Calculated properties

According to Stillinger-Weber (force field), Cd3S2Se (space group Cm) (-2.25% biaxial strain in the (100) plane) has a volume of 25.0 Å³/atom.

According to DFT (PBE), ordered Ga₀.₅Al₀.₅As (space group P3m1) has a volume of 24.0 Å³/atom.

According to DFT (PBE), HfGeO₄ (space group P-42₁m) has a volume of 11.2 Å³/atom. As measured, HfGeO4 (I41/a) has a volume of 10.34 Å³/atom (diffraction).

According to PET-MAD-S 1.6+D3(BJ) (machine-learned potential), GaAl₅Sb₃As₃ (space group Pm) (under uniaxial strain of +1.5% in the [001] direction) has a volume of 25.9 Å³/atom.

According to DFT (PBEsol), ordered Al₀.₇₅Ga₀.₂₅Sb (space group P-43m) has a volume of 29.1 Å³/atom.

According to DFT (PBEsol), W5Ge4Si6 (space group Cm) (-1% biaxial strain in the (001) plane) has a volume of 13.7 Å³/atom.

At the MACE-MPA-0 (machine-learned potential) level, HfNb3WC5 (space group R3m) shows a volume of 11.4 Å³/atom.

According to PET-OMat-S (machine-learned potential), cadmium tin fluoride (CdSnF₆) (space group R-3) has a volume of 16.7 Å³/atom. Experiment gives CdSnF6 (R-3) a volume of 15.06 Å³/atom (diffraction).